As1 Bi3 in Cm | PET-OMat-S (machine-learned potential) | bulk modulus: 38 GPa
geikielite (MgTiO3) | rigid-ion Morse (force field) | bulk modulus: 165 GPa [experimental value: bulk modulus 161 GPa (single crystal, high-pressure single-crystal X-ray diffraction)]
MgCdZn2Te4 in Cm | SevenNet-0 (machine-learned potential) | bulk modulus: 38 GPa
S5 Se1 Zr3 in P3m1 | PBE+D3(BJ) | bulk modulus: 39 GPa
Hf2 Nb1 O8 Zr1 in P2 | MACE-MPA-0 (machine-learned potential) | bulk modulus: 146 GPa
Ni3 Zn1 in Pm-3m, keeping the Ni3Si lattice | DFT (LDA) | bulk modulus: 282 GPa
lonsdaleite Si | DFT-r2SCAN | bulk modulus: 97 GPa [experimental value: Si (phase not stated): bulk modulus 97.8 GPa (isothermal, zero pressure)]
half-Heusler TaFeSb | DFT-r2SCAN | bulk modulus: 190 GPa
Cu in Fm-3m | DFT-PBE (remark: doubtful) | bulk modulus: 152 GPa [experimental value: bulk modulus 142 GPa (0 K)]
rock-salt HfC | DFT-PBEsol | bulk modulus: 255 GPa [experimental value: bulk modulus 241 GPa (298 K)]
Ir1 Si1 V1 in P-62m | PET-OMat-S (machine-learned potential) | bulk modulus: 200 GPa
ordered Hf0.5Ti0.5Si2 in Amm2 | SevenNet-0 (machine-learned potential) | bulk modulus: 131 GPa
InGa2AlO6 in Cm | MACE-MPA-0 (machine-learned potential) | bulk modulus: 141 GPa
InGaS2 in R3m | MACE-MPA-0+D3(BJ) (machine-learned potential) | bulk modulus: 25 GPa
Mg3Al4 in C2/m | PET-MAD-S 1.6 (machine-learned potential) | bulk modulus: 55 GPa
S in Pm-3m | DFT-PBE | bulk modulus: 85 GPa [experimental value: S (Fddd): bulk modulus 7.8 GPa (298 K)]